When SiSe2 (Ibam) is measured, the volume is 28.28 Å³/atom (diffraction). With r²SCAN, we obtain for SiSe2 (I-42d) a volume of 26 Å^3/atom.
Calculations on hexagonal MnAgGa (P6_3/mmc, no. 194) with HSE (remark: doubtful) yield a volume of 17 Å^3/atom.
Calculations on cubic ordered Ti0.5Zr0.5Zn (Fm-3m, no. 225) (cell parameters taken from HfZrZn2) with DFT-LDA yield an average DOS within approximately ±0.2 eV of the Fermi level of 0.441 states/eV per atom.
With vdW-DF3-opt2, we obtain for La2Rh3Ge (R-3m) (-4.5% biaxial strain in the (0001) plane, other dimensions held) an average DOS within approximately ±0.2 eV of the Fermi level of 0.533 states/eV per atom, a strain energy per atom of 77.06 meV/atom and a mean in-plane stress σ∥ (positive = tensile) of -16.26 GPa.
With r2SCAN+rVV10+SOC, we obtain for orthorhombic Pb3CdTe2S2 (Pmmm, no. 47) a formation enthalpy of -0.4 eV atom⁻¹.
Calculations on tetragonal Co3SiAl2 (P4/mmm, no. 123) with SCAN (remark: doubtful: it includes the strain energy of another functional's geometry) yield a formation enthalpy of -0.7 eV atom⁻¹.
With HSE, we obtain for hexagonal Lu2In (P6_3/mmc, no. 194) a formation enthalpy of -0.4 eV atom⁻¹.
Calculations on tetragonal Mg2CdZnO4 (P-4m2, no. 115) (pressurized to 4 GPa) with HSE yield a calculated smallest direct gap of 2.987 eV.
Calculations on rhombohedral CdHfO3 (R-3, no. 148) ((10-10) plane strained biaxially by +2.4%) with vdW-DF3-opt1 yield a volume of 13 Å^3/atom.
In the lab, InSb (P63mc) shows a = 4.571, c = 7.522 Å (nanostructure, X-ray diffraction). In the lab, unstrained InSb (F-43m) shows a density of 5.79 g/cm³ (single crystal, 298 K). Calculations on wurtzite InSb ((0001) plane strained biaxially by -4.5%) with r²SCAN yield an a-axis lattice constant of 4.416 angstrom, a c lattice constant of 7.802 angstrom, a density of 5.962 g/cm^3, a mean nearest-neighbour distance of 2.768 angstrom, a minimum distance from In to its nearest neighbors of 2.768 angstrom and a d_max from In to its first coordination shell of 2.823 angstrom.
Calculations on tetragonal Mg2CdZnS4 (P-42m, no. 111) with TASK yield a me* of 0.28 m_e.
With GFN1-xTB (tight binding), we obtain for orthorhombic In3AlNAs3 (Pmm2, no. 25) (pressurized to 2 GPa) (remark: doubtful: it relaxed to a cell whose proportions differ from the given one's by over 8%) a volume of 21 Å^3/atom.
Calculations on orthorhombic Cd2AlPN4 (Pmn2_1, no. 31) with HSE yield a calculated bandgap energy of 2.4 eV.
Calculations on cubic V3TaN (Pm-3m, no. 221) with r²SCAN yield an average DOS within approximately ±0.2 eV of the Fermi level of 1.039 states/eV per atom, a Drude ħω_p (rms average over x, y and z) of 4.795 eV and a direction-averaged ρλ of 8.079 10⁻¹⁶ Ω m².
Calculations on Mg2PtAl (P63/mmc) with HISS yield an average DOS within approximately ±0.2 eV of the Fermi level of 0.230 states/eV per atom.
Calculations on tetragonal Cu8Ga (I4/mmm, no. 139) with r²SCAN yield a lowest zone-center optical phonon frequency (negative if imaginary) of 140.0 1/cm.
Calculations on orthorhombic Sr2SnO4 (Pbam, no. 55) with r²SCAN yield a static dielectric constant κ of 12.
Calculations on tetragonal scheelite BiVO4 (uniaxial [001] strain of -1%) with MACE-MPA-0 (machine-learned potential) yield a strain energy per atom of 0.518 meV/atom and a longitudinal stress in uniaxial tension (+) or compression (−) of -1.268 GPa.
With PET-OMAD-S (machine-learned potential), we obtain for orthorhombic Hf2Mo2C3N (Pmmm, no. 47) (remark: without LO-TO splitting) a maximum zone-center phonon frequency (no LO-TO splitting) of 716 1/cm.
Experimentally, unstrained TiGe2 (Fddd) has a band gap of 0 eV (metallic, no gap). With WC, we obtain for TiSi2-type TiGe2 (uniaxial [001] strain of -0.5%) a calculated bandgap energy of 0.0 eV.
Calculations on orthorhombic Cu2HgGeS2Te2 (Fmm2, no. 42) ((010) plane strained biaxially by +1.6%) with PBEsol+D3(BJ) yield an average DOS within approximately ±0.2 eV of the Fermi level of 0.124 states/eV per atom, a strain energy per atom of 3.910 meV/atom and a mean in-plane stress σ∥ (positive = tensile) of 1.793 GPa.
Calculations on triclinic Al4S2Te3Se (P1, no. 1) with SCAN+rVV10 yield a me* of 0.38 m_e.
Calculations on Sc3Al2N5 (C2/m) with GGA-PBEsol yield a ⟨dNN⟩ (Al site, 6-fold coordination) of 2.110 angstrom.
With r²SCAN, we obtain for trigonal PdAuNiSn (P3m1, no. 156) (cell parameters taken from InAuNiSn) a ρ(300 K) of 19 μΩ-cm.